First-principles data

Ir3 Ru7 [P6̄m2, No. 187], Fe-for-Ru substitution (Fe_{Ru}) (site 4 of 4), 14.3% Fe substitution
functional: r2SCAN meta-GGA
length of lattice vector a: 2.707 Å
cell parameter along the c axis: 21.48 Å
mean dopant-site bond length (CN = 12): 2.672 Å
per-atom volume change ΔV/V_0: -0.661 %

Mn2Sb2O7 [Fd-3m], S substituting for O (4-fold site), 1 in 28
functional: r2SCAN meta-GGA
remark: not the ground state
length of lattice vector a: 10.22 Å
mean dopant-site bond length (CN = 4): 2.434 Å
per-atom volume change ΔV/V_0: 2.047 %

LiAuS2 [C2/m]
functional: DFT (PBEsol)
remark: doubtful
length of lattice vector a: 7.716 Å

Ag2 As1 Mg1 S4 [I4̄, No. 82], Cd-for-Ag substitution (Cd_{Ag}) (site 2 of 2), 1 in every 8 substituted
functional: r2SCAN meta-GGA
length of lattice vector a: 5.808 Å
cell parameter along the c axis: 11.13 Å
mean dopant-site bond length (CN = 4): 2.526 Å
per-atom volume change ΔV/V_0: 1.539 %

AgCu2Al5 [Cm], Ge substituting for Al (next to 3 Ag, 5 Al and 5 Cu), 1 in 15
functional: r2SCAN meta-GGA
length of lattice vector a: 8.920 Å
lattice parameter b: 2.842 Å
cell parameter along the c axis: 9.533 Å
mean dopant-site bond length (CN = 13): 2.821 Å
per-atom volume change ΔV/V_0: 0.683 %

4Ha-TaSe₂, P-for-Se substitution (P_{Se}) (site 1 of 4), 1 in every 24 substituted
functional: r2SCAN+D3(BJ)
length of lattice vector a: 3.447 Å
cell parameter along the c axis: 25.56 Å
mean dopant-site bond length (CN = 3): 2.441 Å
per-atom volume change ΔV/V_0: -0.321 %

ZnMg5O6 [R32], substitutional B on the Zn site, 1 in 4
functional: r2SCAN meta-GGA
length of lattice vector a: 5.947 Å
cell parameter along the c axis: 12.96 Å
mean dopant-site bond length (CN = 5): 1.842 Å
per-atom volume change ΔV/V_0: -0.142 %

Co7 Ge6 Hf4 [Im3̄m, No. 229], Sc-for-Hf substitution (Sc_{Hf}), 1 in every 8 substituted
functional: r2SCAN meta-GGA
length of lattice vector a: 7.778 Å
mean dopant-site bond length (CN = 12): 2.779 Å
per-atom volume change ΔV/V_0: -0.053 %

ordered Sn₀.₁₈₇₅Ge₀.₈₁₂₅ [Cm, No. 8]
functional: r2SCAN meta-GGA
length of lattice vector a: 14.30 Å
lattice parameter b: 8.294 Å
cell parameter along the c axis: 7.165 Å

Ba2 Fe1 O6 Ta1 [Fm3̄m, No. 225]
functional: r2SCAN meta-GGA
remark: not the ground state
length of lattice vector a: 8.116 Å

CrPt5P [P4/mmm]
functional: DFT (PBEsol)
length of lattice vector a: 3.891 Å
cell parameter along the c axis: 6.835 Å

NiAs-type ScTe [P6₃/mmc, No. 194], Mg-for-Sc substitution (Mg_{Sc}), 12.5% Mg substitution
functional: r2SCAN meta-GGA
length of lattice vector a: 4.220 Å
cell parameter along the c axis: 6.743 Å
mean dopant-site bond length (CN = 6): 2.953 Å
per-atom volume change ΔV/V_0: 0.761 %

ZrTeS4 [C2/m]
functional: HSE06+D3
length of lattice vector a: 13.60 Å
lattice parameter b: 3.707 Å
cell parameter along the c axis: 6.531 Å
ρ_calc: 3.975 g/cm³
⟨d_NN⟩: 2.577 Å
conventional unit-cell parameter β: 118.3 degrees

Ir1 Sr2 [Fm3̄m, No. 225]
functional: r2SCAN meta-GGA
length of lattice vector a: 7.213 Å
ρ_calc: 6.505 g/cm³
⟨d_NN⟩: 3.123 Å
closest atom–atom distance: 3.123 Å

Mg1 Ni3 [P4̄m2, No. 115], Pd-for-Ni substitution (Pd_{Ni}) (12-fold site), 5.56% Pd substitution
functional: r2SCAN meta-GGA
length of lattice vector a: 4.732 Å
cell parameter along the c axis: 6.694 Å
mean dopant-site bond length (CN = 12): 2.614 Å
per-atom volume change ΔV/V_0: 2.150 %

MgNi6As4 [P-6m2]
functional: r2SCAN meta-GGA
length of lattice vector a: 6.892 Å
cell parameter along the c axis: 3.561 Å
ρ_calc: 7.664 g/cm³
⟨d_NN⟩: 2.387 Å
mean separation ⟨d⟩ between arsenic and its 6 closest neighbors: 2.395 Å

LaYPd4Al2 [P-6m2], Ga substituting for Al, 1 in 8
functional: r2SCAN meta-GGA
length of lattice vector a: 4.392 Å
cell parameter along the c axis: 9.441 Å
mean dopant-site bond length (CN = 6): 2.637 Å
per-atom volume change ΔV/V_0: -0.091 %

Co2 Cs1 Se2 [I4/mmm, No. 139], I-for-Se substitution (I_{Se}), 1 in every 10 substituted
functional: DFT (PBEsol)
length of lattice vector a: 3.865 Å
cell parameter along the c axis: 14.34 Å
mean dopant-site bond length (CN = 4): 2.531 Å
per-atom volume change ΔV/V_0: 2.428 %

Ba1 Cu1 La1 Te3 [Pnma, No. 62]
functional: HSE06 hybrid DFT
length of lattice vector a: 11.97 Å
lattice parameter b: 4.549 Å
cell parameter along the c axis: 14.94 Å
lab value: a = 11.786, b = 4.513, c = 14.71 Å (diffraction, on the paper's own axes)

hexagonal LaBr3 [P63/m]
functional: r2SCAN meta-GGA
length of lattice vector a: 8.072 Å
cell parameter along the c axis: 4.513 Å
lab value: a = 7.971, c = 4.522 Å

In1 Sn3, thin (0001)-oriented layer, thickness t ≈ 11 Å
functional: DFT (PBEsol)
length of lattice vector a: 6.660 Å
⟨d_NN⟩: 3.262 Å
thickness between the outermost atoms: 8.418 Å

C4 Co1 La3 [P1̄, No. 2]
functional: DFT (PBEsol)
length of lattice vector a: 3.769 Å
lattice parameter b: 4.292 Å
cell parameter along the c axis: 8.412 Å
ρ_calc: 6.624 g/cm³
⟨d_NN⟩: 1.882 Å
mean separation ⟨d⟩ between cobalt and its 2 closest neighbors: 1.794 Å

Rb2GeClBr3 [Immm]
functional: r2SCAN meta-GGA
length of lattice vector a: 5.218 Å
lattice parameter b: 5.430 Å
cell parameter along the c axis: 17.30 Å
ρ_calc: 3.515 g/cm³
⟨d_NN⟩: 2.916 Å
average distance between each Br atom and its closest neighbour: 2.780 Å

ZnSn2Bi [R3m]
functional: r2SCAN meta-GGA
length of lattice vector a: 4.390 Å
cell parameter along the c axis: 19.52 Å
ρ_calc: 7.827 g/cm³
⟨d_NN⟩: 2.914 Å
closest atom–atom distance: 2.804 Å

Mg1 Pd1 Zr1 [P31m, No. 157]
functional: r2SCAN meta-GGA
length of lattice vector a: 7.388 Å
cell parameter along the c axis: 3.613 Å

Nb1 S7 Se1 W3 [P3m1, No. 156], I-for-Se substitution (I_{Se}), 1 in every 4 substituted
functional: rev-vdW-DF2
length of lattice vector a: 3.225 Å
cell parameter along the c axis: 24.99 Å
mean dopant-site bond length (CN = 3): 2.809 Å
per-atom volume change ΔV/V_0: 1.007 %

GaAlP2 [P3m1]
functional: r2SCAN meta-GGA
length of lattice vector a: 3.855 Å
cell parameter along the c axis: 25.39 Å

Fe4 In1 Ti1 [F4̄3m, No. 216]
functional: r2SCAN meta-GGA
remark: doubtful
length of lattice vector a: 6.913 Å

In3AlAs4 [Amm2], Pb substituting for In (site 1 of 2), 1 in 12
functional: r2SCAN meta-GGA
length of lattice vector a: 4.261 Å
lattice parameter b: 8.510 Å
cell parameter along the c axis: 12.07 Å
mean dopant-site bond length (CN = 4): 2.784 Å
per-atom volume change ΔV/V_0: 1.470 %

B2 Nb3 [P4/mbm, No. 127], Lu-for-Nb substitution (Lu_{Nb}) (6-fold site), 8.33% Lu substitution
functional: r2SCAN meta-GGA
length of lattice vector a: 6.248 Å
cell parameter along the c axis: 3.317 Å
mean dopant-site bond length (CN = 6): 2.548 Å
per-atom volume change ΔV/V_0: 2.001 %

Fe1 Mn2 Ni4 Pt1 [P1̄, No. 2]
functional: DFT (PBEsol)
length of lattice vector a: 3.558 Å
lattice parameter b: 4.393 Å
cell parameter along the c axis: 6.712 Å
ρ_calc: 10.78 g/cm³
⟨d_NN⟩: 2.478 Å
mean separation ⟨d⟩ between iron and its 12 closest neighbors: 2.504 Å

Ba2ZnIn [I4/mmm]
functional: DFT (PBEsol)
length of lattice vector a: 5.786 Å
cell parameter along the c axis: 8.210 Å
ρ_calc: 5.496 g/cm³
⟨d_NN⟩: 3.547 Å
mean separation ⟨d⟩ between zinc and its 8 closest neighbors: 3.547 Å